DFT results

Rb2TiF4Cl2 (C2/m) / r2SCAN+D3(BJ) / calculated Eg^dir: 3.757 eV
Nb2PtNi (P4/mmm, tetragonal) / LDA / electronic density of states near the Fermi level (within about 0.2 eV): 0.725 states/eV per atom
Ra2LaMoO6 (Fm-3m, cubic), -1.5% biaxial strain in the (001) plane / LDA / electronic density of states near the Fermi level (within about 0.2 eV): 0.376 states/eV per atom
ZrAuCuIn (F-43m, cubic) / LDA+SOC / electronic density of states near the Fermi level (within about 0.2 eV): 0.354 states/eV per atom / average band velocity magnitude at EF: 6.382 10⁵ m/s
RhAu2Zn4 (I4/mmm) / PET-OMat-S (machine-learned potential) / cell volume per atom: 16.7 A^3/atom
Ta2Al3Pb (Fmmm) / GGA-PBEsol / electronic density of states near the Fermi level (within about 0.2 eV): 0.370 states/eV per atom / Hill-averaged shear modulus GH: 42.78 GPa / E_Hill: 112.6 GPa / Hill-averaged Poisson ratio: 0.316 / longitudinal sound speed in the polycrystalline material: 4.400 km/s / transverse sound velocity vt of the polycrystalline aggregate: 2.281 km/s
MgTaCu2 (P4/mmm, tetragonal) / GGA-PBEsol (remark: without LO-TO splitting) / highest optical phonon frequency at Γ: 263 cm⁻¹
KAgTe (P-6m2, hexagonal) / GGA-PBEsol / calculated band gap Eg: 0.29 eV
V3Mo2Rh (P4/mmm, tetragonal) / GGA-PBEsol (remark: without LO-TO splitting) / highest optical phonon frequency at Γ: 301 cm⁻¹
Mg2Sc2MoWO8 (C2/m), at 15 GPa / GGA-PBEsol (remark: not the ground state) / lowest q = 0 optical phonon frequency ν_opt (minus sign if imaginary): -393.3 cm⁻¹
ScIn2N3 (P-3m1, trigonal), -0.5% biaxial strain in the (0001) plane / SOGGA / calculated Eg^dir: 1.220 eV
PtNiCuAl2 (Cm, monoclinic) / r²SCAN / cell volume per atom: 14.4 A^3/atom
W2Ta2Si7Ge (I4mm, tetragonal) / HSE / formation energy from the elements: -0.36 eV per atom
Ni6HfAl (P-6m2, hexagonal) / r²SCAN / electronic density of states near the Fermi level (within about 0.2 eV): 0.923 states/eV per atom
Mg2C3 (Pnnm) / MACE-MPA-0+D3(BJ) (machine-learned potential) / cell volume per atom: 12.5 A^3/atom
In2GeTe (I-42d, tetragonal) / LDA / cell volume per atom: 31.1 A^3/atom
Ta4Al2CN (P-3m1) / PET-OMat-S (machine-learned potential) / cell volume per atom: 14.3 A^3/atom
Mg6ZnO7 (R-3m, rhombohedral) / PET-MAD-S 1.6 (machine-learned potential) / Hill-averaged shear modulus GH: 120.2 GPa / E_Hill: 289.5 GPa / elastic stiffness c11: 341.0 GPa / elastic stiffness c12: 80.73 GPa / elastic stiffness c13: 67.88 GPa / elastic stiffness c33: 352.7 GPa
lithium zinc phosphide (P6_3mc, hexagonal) / PET-OMat-S (machine-learned potential) / cell volume per atom: 15.3 A^3/atom [lab value: LiZnP (F-43m): volume = 16.08 Å³/atom (diffraction)]
Li4Cl3Br (Pm-3m, cubic), +2.4% biaxial strain in the (001) plane, other dimensions held / HSE06+BSE / binding energy Eb of the lowest-energy direct exciton: 0.690 eV / lowest bright exciton energy: 6.323 eV / refractive index n at 589 nm with electron-hole interaction: 1.879
ZrTi2MoGe2 (P4mm, tetragonal) / r²SCAN / volumetric mass density: 7.118 g/cm³ / average nearest-neighbour interatomic distance: 2.659 angstrom / length of lattice vector a: 3.677 angstrom / lattice parameter c: 7.386 angstrom / avg. NN distance at the Mo site (5 neighbors): 2.719 angstrom
CsCl3 (R-3m) / r2SCAN+D3(BJ)-ATM / static k value: 8.1
PdAlTe4 (C2/m, monoclinic), -2.4% biaxial strain in the (001) plane, other dimensions held / HSE / electronic density of states near the Fermi level (within about 0.2 eV): 0.307 states/eV per atom
Hf2CN (P63/mmc) / r²SCAN / cell volume per atom: 12.4 A^3/atom